Calculated properties

Crystal & Symmetry & Case & Functional & Remark & Result & measured \\
\hline
SnCd$_4$S$_4$Se & R3m & - & LDA & - & V/N 20.6 Å³ per atom & - \\
NaAgCl2 & P3m1 & - & PET-OMat-S (machine-learned potential) & - & single-crystal elastic constant C44 7.52 GPa & - \\
Hf2TiSe3Te3 & - & sheet, +1% biaxial strain in its plane & r²SCAN & - & E$_{vac}$ − E$_F$ 5.05 eV & - \\
MoSeTe & P$\bar{6}$m2 & +2% biaxial strain in the (0001) plane, other dimensions held & PBE0@PBE & - & computed E$_{gap}$ 1.50 eV & - \\
SrSnO$_3$ & Imma & +0.75% biaxial strain in the (001) plane & MACE-MPA-0+D3(BJ) (machine-learned potential) & - & V/N 13.6 Å³ per atom & unstrained SrSnO3 (Pnma): volume = 13.13 Å³/atom (diffraction) \\
SnSiO$_4$ & Ima2 & - & LDA & - & computed minimum vertical band gap 2.532 eV & - \\
NaLaZr$_2$O$_6$ & Amm2 & on the lattice of NaLaTi2O6 & GGA-PBE & doubtful: the cell isn't fully relaxed & computed minimum vertical band gap 3.567 eV & - \\
CaZrO$_2$Se & Amm2 & - & GGA-PBE & - & V/N 18.8 Å³ per atom & - \\
WMoN2 & P-3m1 & +1.6% biaxial strain in the (10-10) plane & GGA-PBE & - & mean density of states in a window of roughly ±0.2 eV centred on E$_F$ 0.479 states/eV per atom; mean carrier speed at the Fermi energy 6.922 10⁵ m/s; ΔE vs. the undeformed cell 11.86 meV per atom; ⟨σ$_∥$⟩ (tension positive) 11.60 GPa & - \\
MgLu$_4$Pd$_2$Zn & R$\bar{3}$m & - & MACE-MPA-0 (machine-learned potential) & - & G$_H$ 26.48 GPa; Hill-averaged Young's modulus 71.28 GPa; single-crystal elastic constant C11 117.2 GPa; single-crystal elastic constant C12 61.83 GPa; single-crystal elastic constant C13 55.95 GPa; single-crystal elastic constant C33 112.9 GPa & - \\
Ca2ZrRuO6 & Fm-3m & - & GGA-PBEsol & - & net magnetization 0.20 μB/atom & - \\
Pt2S3Se & P3m1 & at 1 GPa & HSE06@PBE & - & computed E$_{gap}$ 0.61 eV & - \\